First-principles data

* orthorhombic NiPtMo2 [#47]: LDA formation enthalpy -0.18 eV/atom
* ZrRu3C [Pm-3m], at 2 GPa: PBE calculated VBM–CBM gap 0.00 eV
* rhombohedral NbTa6C7 [#166], under 9 GPa: LAK volume per atom 11.1 A^3/atom
* monoclinic TaNb2VO8 [#6], +6.75% shear, axes [010] and [100]: r²SCAN net magnetic moment μ 0.24 μB/atom
* zinc-blende CuCl [F-43m], started as R3m: RPBE isotropic aggregate V_S 1.663 km s⁻¹, Debye temperature Θ_D from the average sound velocity 200.9 K; vs observed: transverse speed of sound 1.456 km/s (zincblende, Hill average from single-crystal stiffnesses, ultrasonic pulse), Debye temperature 179 K
* Sb2Se2Te, atomically thin sheet, under an in-plane biaxial strain of +1.5%: PBEsol (remark: doubtful) valence band maximum below the vacuum level 5.53 eV
* orthorhombic HfO2 [#60]: r²SCAN volume per atom 12.1 A^3/atom; vs observed: HfO2 (P21/c): volume 11.53 Å³/atom (diffraction)
* t-ZrO2: mBJ calculated VBM–CBM gap 4.98 eV; vs observed: band gap 5.8 eV (tetragonal)
* fluorite-type LuH2 [Fm-3m], -0.75% biaxial strain in the (110) plane: r²SCAN density ρ 9.553 g/cm³, average nearest-neighbor distance ⟨d_NN⟩ 2.150 Å, minimum distance from Lu to its nearest neighbors 2.150 Å, longest Lu–neighbour distance in the first coordination sphere 2.158 Å, perpendicular strain ε_⊥ along the (110) normal 0.369 %; vs observed: unstrained LuH2 (fluorite, Fm-3m): density 9.22 g/cm³
* W3MoIr2Cu2 [Pm], +3% biaxial strain in the (010) plane, other dimensions held: r²SCAN D(E) averaged from about 0.2 eV below to about 0.2 eV above E_F 0.730 states/eV per atom, E_strain 48.64 meV per atom, average of the two in-plane principal stresses (tension taken as positive) 16.70 GPa
* KBiHf2O6 [Pmm2], at 2.5 GPa: PBEsol lattice constant a 4.060 Å, unit cell dimension b 8.249 Å, lattice constant c 4.136 Å, density ρ 8.406 g/cm³, average nearest-neighbor distance ⟨d_NN⟩ 2.135 Å, minimum distance from K to its nearest neighbors 2.836 Å
* monoclinic MoWO6 [#4], -0.75% uniaxial deformation along [010]: PBEsol longest W–neighbour distance in the first coordination sphere 2.148 Å, average lateral strain -0.284 %